Calculated properties

DFT-PBE predicts that HgMg3S4 in P3m1 (remark: doubtful) has an average electronic part of the relative permittivity of 5.102 and a static refractive index n(0) averaged over directions of 2.259.
In the lab, unstrained AlP (cubic, F-43m) shows an electronic permittivity of 7.4. In the lab, unstrained AlP (zincblende, F-43m) shows a refractive index of 3 (300 K). DFT-PBE predicts that aluminum monophosphide in F4̄3m, cubic (cell parameters taken from AlAs) has an average electronic part of the relative permittivity of 8.584, a static refractive index n(0) averaged over directions of 2.930 and a birefringence Δn (ne − no) of 0.000.
Experimentally, GaP (F-43m) has an electronic permittivity of 9.036 (zincblende) and a refractive index of 3.31. DFT-PBEsol predicts that 3C-gallium monophosphide has an average electronic part of the relative permittivity of 10.64, a static refractive index n(0) averaged over directions of 3.261 and a birefringence Δn (ne − no) of 0.000.
DFT-PBE gives ordered Sn₀.₅Si₀.₅O₂ in Cmmm, orthorhombic an average electronic part of the relative permittivity of 4.062 and a static refractive index n(0) averaged over directions of 2.016.
In the lab, HfSiO4 (phase not stated) shows an electronic permittivity of 3.8. DFT-PBEsol gives hafnium(IV) silicate in F4̄3m, cubic an average electronic part of the relative permittivity of 2.236, a static refractive index n(0) averaged over directions of 1.495 and a birefringence Δn (ne − no) of 0.000.
PBE+D3(BJ) gives WMoSe4 in P-6m2 (+2.4% biaxial strain in the (0001) plane) (remark: doubtful) an average electronic part of the relative permittivity of 14.03 and a static refractive index n(0) averaged over directions of 3.746.
DFT-PBEsol predicts that ordered Ge₀.₅Sn₀.₅O₂ in Cmmm, orthorhombic (remark: doubtful) has an average electronic part of the relative permittivity of 4.664 and a static refractive index n(0) averaged over directions of 2.160.
In the lab, ZnTe (F-43m) at ambient pressure shows an electronic permittivity of 7.28. DFT-PBE predicts that cubic zinc telluride (at a pressure of 1 GPa) (remark: doubtful) has an average electronic part of the relative permittivity of 9.008.
Experiment gives unstrained CaF2 (fluorite, Fm-3m) an electronic permittivity of 2.05 (300 K, FT-IR reflectivity and transmittance with Lorentz fit). PBE+D2 gives fluorite calcium difluoride (uniaxial strain ε = +2% along [001]) an average electronic part of the relative permittivity of 2.278.
PBEsol+D3(BJ) predicts that MgB₂Cl₈ in P3̄m1, trigonal has an average electronic part of the relative permittivity of 2.898, a static refractive index n(0) averaged over directions of 1.702 and a birefringence Δn (ne − no) of -0.047.
DFT-PBE predicts that AlGa₂PAs₂ in I4̄m2, tetragonal ((001)-plane biaxial strain: +1%) (remark: doubtful) has an average electronic part of the relative permittivity of 11.80 and a static refractive index n(0) averaged over directions of 3.435.
As measured, ZnSe (F-43m) has an electronic permittivity of 5.9. DFT-PBE predicts that wurtzite zinc monoselenide in P6₃mc, hexagonal (remark: doubtful) has an average electronic part of the relative permittivity of 7.214.
DFT-PBEsol predicts that GaAlAs2 in R3m (-1.6% biaxial strain in the (0001) plane) (remark: doubtful) has an average electronic part of the relative permittivity of 11.42 and a static refractive index n(0) averaged over directions of 3.380.
DFT-PBEsol gives In₂ScBN₄ in P3m1, trigonal (remark: doubtful) an average electronic part of the relative permittivity of 8.562 and a static refractive index n(0) averaged over directions of 2.926.
Experiment gives unstrained LiBr (Fm-3m) a refractive index of 1.784 (at 589.3 nm). Experiment gives unstrained LiBr (NaCl structure, Fm-3m) an electronic permittivity of 3.16 (290 K). DFT-PBEsol predicts that NaCl-type lithium bromide (+5.4% [001]/[110] shear strain) has an average electronic part of the relative permittivity of 3.547 and a static refractive index n(0) averaged over directions of 1.883.
PBE+D3(BJ) gives SbBr3 in C2/m an average electronic part of the relative permittivity of 5.247.
DFT (LDA) predicts that anhydrous lithium hydroxide in R3m, rhombohedral has an average electronic part of the relative permittivity of 2.607.
DFT-PBEsol gives ZrSiC₂ in P6₃mc, hexagonal (+3% equibiaxial strain in (0001), other strain components zero) (remark: doubtful) an average electronic part of the relative permittivity of 13.74 and a static refractive index n(0) averaged over directions of 3.707.
Experimentally, BAs (F-43m) has a refractive index of 3.04 (at 908 nm, Fabry-Perot interference). DFT-PBEsol gives cubic BAs in F-43m an average electronic part of the relative permittivity of 9.869, a static refractive index n(0) averaged over directions of 3.141 and a birefringence Δn (ne − no) of 0.000.
Experimentally, unstrained NaF (Fm-3m) has an electronic permittivity of 1.72. Experimentally, unstrained NaF (villiaumite, cubic, Fm-3m) has a refractive index of 1.328 (at 589 nm, approximate value). DFT-PBEsol gives villiaumite (sodium fluoride) (+2% equibiaxial strain in (111), other strain components zero) an average electronic part of the relative permittivity of 1.875, a static refractive index n(0) averaged over directions of 1.369 and a birefringence Δn (ne − no) of -0.004.
In experiments on C (Fd-3m), the electronic permittivity is 5.5 (diamond, table mostly at 300 K) and the refractive index is 2.419 (diamond, 298 K). In experiments on C (graphite, P63/mmc), the size of the birefringence is 0.5 (single crystal). DFT-PBE gives carbon in Fd3̄m, cubic an average electronic part of the relative permittivity of 5.750, a static refractive index n(0) averaged over directions of 2.398 and a birefringence Δn (ne − no) of 0.000.
DFT-PBEsol predicts that beta-disodium disulfide (remark: doubtful) has an average electronic part of the relative permittivity of 4.322 and a static refractive index n(0) averaged over directions of 2.079.
As measured, unstrained LiH (Fm-3m) has an electronic permittivity of 3.6 (low temperature). DFT (LDA) gives LiH in Fm-3m (+2% uniaxial strain along [111], other dimensions held) an average electronic part of the relative permittivity of 4.957.
When In0.5Al0.5P (alloy, F-43m) is measured, the refractive index is 2.9251 (film, at 1735.21 nm, spectroscopic ellipsometry at 1.735 µm). DFT-PBEsol gives ordered In₀.₅Al₀.₅P in P4̄m2, tetragonal ((001)-plane biaxial strain: +2%) (remark: doubtful) an average electronic part of the relative permittivity of 9.764 and a static refractive index n(0) averaged over directions of 3.125.